Computed values

DFT-PBE predicts that triclinic LiCuMn2O4 in P-1 (-2.4% biaxial strain in the (001) plane) has a magnetic moment per atom of 1.00 μ_B/atom.

PET-OMat-S (machine-learned potential) predicts that rhombohedral Nd2Li3Ag in R-3m (+3% uniaxial strain along [0001]) has an E_strained − E_unstrained of 2.053 meV/atom and a σ (uniaxial, tension positive) of 0.829 GPa.

GFN1-xTB (tight binding) gives monoclinic TaNbMo2S8 in Pm (-3.6% uniaxial strain along [010]) a DOS near E_F (about ±0.4 eV) of 0.542 states/eV per atom, an E_strained − E_unstrained of 10.69 meV/atom and a σ (uniaxial, tension positive) of -6.271 GPa.

DFT-PBE predicts that orthorhombic Mn2NiSn in Ama2 has a ΔH_f of 0.03 eV/atom.

MACE-MPA-0 (machine-learned potential) predicts that CsLaBi in I4/mmm has a mean atomic volume of 46.7 Å³/atom.

HSE06+D3(BJ) predicts that tetragonal AgO4I in I-42m has a computed lowest direct bandgap of 2.333 eV.

Experimentally, unstrained Sr2PdO3 (Immm) has a volume of 15.05 Å³/atom (diffraction). DFT-PBE gives orthorhombic Sr2PdO3 in Immm (-1.5% biaxial strain in the (100) plane) a mean atomic volume of 15.2 Å³/atom.

HSE06@PBE predicts that Cd2ZnS2Se in Imm2 (-3.6% uniaxial strain along [010]) has a computed E_g of 2.01 eV.

SCAN gives trigonal SiGe in P3m1 (remark: doubtful: it includes the strain energy of another functional's geometry) a ΔH_f of 0.04 eV/atom.

DFT-PBEsol gives monoclinic Cd3MgSn2O8 in Pm a shortest bond length from Cd to its first coordination sphere of 2.221 Å and a distance from cadmium to the furthest atom in its first coordination sphere of 2.516 Å.

PET-MAD-S 1.6 (machine-learned potential) predicts that a sheet of GeSe2 (+0.8% biaxial strain in its plane) (remark: without LO-TO splitting) has an ω_max(Γ) of 299 1/cm.

In experiments on unstrained SnO2 (rutile (cassiterite), P42/mnm), the highest zone-centre phonon is 773 cm⁻¹ (Raman). DFT-PBEsol gives rutile tin dioxide in P42/mnm (-1% uniaxial strain along [001]) (remark: without LO-TO splitting) an ω_max(Γ) of 736 1/cm.